1. delafossite PdCoO₂ (R-3m, No. 166), at 3 GPa: DFT-PBE volume 10 Å³ per atom
2. tetragonal Pb₂FeNbO₆ (P4/mmm, No. 123), +0.8% biaxial strain in the (001) plane: DFT-r2SCAN perpendicular strain ε⊥ along the (001) normal -0.689 %
3. hexagonal tantalum nitride (P-62m, No. 189), -1% biaxial strain in the (0001) plane: DFT-PBEsol near-Fermi-level density of states (DOS, window half-width ≈ 0.2 eV) 0.095 states/eV per atom, ΔE vs. the undeformed cell 5.353 meV/atom, ⟨σ∥⟩ (tension positive) -7.169 GPa
4. tetragonal PtPd₂NiSi₂ (P-4m2, No. 115): DFT-PBEsol formation energy from the elements -0.6 eV atom⁻¹
5. tetragonal TaRuCo₂ (P4/mmm, No. 123), +1.5% shear strain between [001] and [110]: DFT-PBE average nearest-neighbor distance 2.623 angstrom, shortest bond length from Co to its first coordination sphere 2.623 angstrom, longest Co–X distance (X = first-shell neighbor) 2.651 angstrom
6. tetragonal SrSnO3 (I4/mcm): rigid-ion Morse (force field) volume 13 Å³ per atom; vs expt.: SrSnO3 (Pnma): volume = 13.13 Å³/atom (diffraction)
7. monoclinic mercurous sulfate (P2/c, No. 13): r2SCAN+D3(BJ) effective mass of electrons 0.38 m0
8. monoclinic Tc₂N₃F₃ (C2, No. 5): DFT-PBEsol (remark: doubtful) average nearest-neighbor distance 1.821 angstrom